Simulation summary

NaTlNiF6 (P-31c)
functional: r2SCAN+U
volume per atom: 14 Å^3/atom

Sr2AuGaP (P21/m)
functional: r2SCAN+rVV10
volume per atom: 27 Å^3/atom

Ca4Cu3Ga (Pmm2)
functional: r²SCAN
volume per atom: 24 Å^3/atom

La2MgRh3Si4 (P-4m2)
functional: r²SCAN
volume per atom: 18 Å^3/atom

KTl3Sb2Se6 (C2/m)
functional: r2SCAN+rVV10
volume per atom: 28 Å^3/atom

Tl2ZrSi3O9 (P63/m)
functional: r²SCAN
volume per atom: 15 Å^3/atom

Ba2Cu2TeSeF2 (P4mm)
functional: r²SCAN
volume per atom: 22 Å^3/atom

Mg8CuAu2 (Immm)
functional: r²SCAN
volume per atom: 19 Å^3/atom

K3MnO3Se (R3c)
functional: r²SCAN
volume per atom: 22 Å^3/atom

Ca4Al5Si6 (Cmc21)
functional: r²SCAN
volume per atom: 21 Å^3/atom

Cs2PbF5 (Immm)
functional: r²SCAN
volume per atom: 24 Å^3/atom

Mo4Fe3 (P6/mmm)
functional: r²SCAN
volume per atom: 14 Å^3/atom

Ni2IBr3 (P-3m1)
functional: r2SCAN+U+rVV10
volume per atom: 25 Å^3/atom

ordered BiSeI0.5Br0.5 (P3m1)
functional: r2SCAN+rVV10
volume per atom: 33 Å^3/atom

KZnPuSe3 (Cmcm)
functional: r2SCAN+rVV10
volume per atom: 28 Å^3/atom

Rb2LiNd(BO3)2 (Pbcm)
functional: r²SCAN
volume per atom: 15 Å^3/atom
measured: volume = 14.55 Å³/atom (296 K, diffraction)

KMnInI4 (P21/m)
functional: r2SCAN+U+rVV10
volume per atom: 40 Å^3/atom

Na4Au2SbAs (Amm2)
functional: r²SCAN
volume per atom: 24 Å^3/atom

PrPt5 (P6/mmm)
functional: r²SCAN
volume per atom: 19 Å^3/atom
measured: volume = 18.10 Å³/atom (diffraction)

Sr4RuNbO8 (Cmmm)
functional: r²SCAN
volume per atom: 14 Å^3/atom

Fe2Ni9Zn (P4/mmm)
functional: r²SCAN
volume per atom: 11 Å^3/atom

BaSc2As2O (P4/mmm)
functional: r²SCAN
volume per atom: 22 Å^3/atom

TlLa2AgS4 (Cmcm)
functional: r2SCAN+rVV10
volume per atom: 27 Å^3/atom

Y2Rh5ZnGa2 (P4/mbm)
functional: r²SCAN
volume per atom: 16 Å^3/atom

Ba6MgAl (I4/mmm)
functional: r²SCAN
volume per atom: 53 Å^3/atom

CaAgAlF6 (P-31c)
functional: r²SCAN
volume per atom: 13 Å^3/atom

LiSn2SbTe4 (P2/m)
functional: r2SCAN+rVV10
volume per atom: 30 Å^3/atom

YPtZn11 (C2/m)
functional: r²SCAN
volume per atom: 15 Å^3/atom

Sr2Pd5Ge3 (Ibam)
functional: r²SCAN
volume per atom: 20 Å^3/atom

C13H13FN2OS (P-1)
functional: r2SCAN+rVV10
volume per atom: 10 Å^3/atom

Na2MnAuBr6 (P1)
functional: r2SCAN+U+rVV10
volume per atom: 28 Å^3/atom

La2Pd4GaSn (P-3m1)
functional: r²SCAN
volume per atom: 21 Å^3/atom